Simulation summary

At the PET-MAD-S 1.6 (machine-learned potential) level, NbTa2W3 [P4/mmm] shows a cell volume per atom of 17 Å^3/atom. According to r2SCAN meta-GGA, ZrGe2 [Cmcm] has a cell volume per atom of 18 Å^3/atom. Experiment gives it a volume of 17.78 Å³/atom (diffraction). According to GAM, BaSbO$_{2}$Cl [Cmcm, No. 63] has a mean clamped-ion dielectric constant of 3.717 and a direction-averaged n(0) of 1.928. At the r2SCAN meta-GGA level, CsK2InCl6 [R3] (-2% biaxial strain in the (0001) plane) shows a cell volume per atom of 34 Å^3/atom. According to r2SCAN meta-GGA, rock-salt CaTe (under an applied pressure of 1.5 GPa) (remark: without LO-TO splitting) has an ω$_{max}$(Γ) of 170 cm-1. At the PET-OMat-S (machine-learned potential) level, ZnRu$_{2}$La$_{2}$ [Immm, No. 71] shows a formation enthalpy of -0.2 eV atom⁻¹. According to GGA-PBEsol, TiYO [P4/nmm, No. 129] has a cell volume per atom of 15 Å^3/atom. At the BLYP level, Li2MgZnSb2 [P-4m2] shows an average electron effective mass of 0.07 m_0. According to PBEsol0, KInH2 [Cmcm] has a cell volume per atom of 21 Å^3/atom. According to DFT-LDA, BeO [P42/mnm] has a calculated minimum direct energy gap of 7.295 eV. Experiment gives BeO (wurtzite, P63mc) a band gap of 10.6 eV. At the GGA-PBEsol level, SnInCuS$_{4}$ [I-4, No. 82] shows a cell volume per atom of 23 Å^3/atom. According to rev-vdW-DF2, trigonal Se [P3$_{1}$21, No. 152] (+0.8% isotropic strain within the (11-20) plane) has a cell volume per atom of 26 Å^3/atom. As measured, unstrained Se (P3221) has a volume of 27.10 Å³/atom (diffraction). According to r2SCAN meta-GGA, Mg3HgS3Te [Pmm2] (remark: without LO-TO splitting) has an ω$_{max}$(Γ) of 354 cm-1. According to r2SCAN+rVV10, IrCo$_{3}$GeSi$_{3}$ [R3, No. 146] has a cell volume per atom of 12 Å^3/atom. At the PET-OMat-S (machine-learned potential) level, RuMn [R-3m] (on the lattice of NiMn) shows a lowest q = 0 optical phonon frequency ν$_{opt}$ (minus sign if imaginary) of 131.4 cm-1. According to LMBJ, Sr$_{3}$BAsO$_{3}$ [P6$_{3}$/mmc, No. 194] has a calculated E$_{gap}$ of 3.4 eV.